Calculated properties

PBE0 run on β-cristobalite silicon(IV) oxide (space group I-42d, No. 122) finished: computed least direct gap = 8.36 eV, density = 2.16 g/cm³, energy above competing phases = -376 meV/atom; vs experiment: SiO2 (P42/mnm): optical gap = 8.75 eV (single crystal, 290 K, optical absorption threshold); SiO2 (amorphous, fused quartz glass): density = 2.2 g/cm³ (293 K)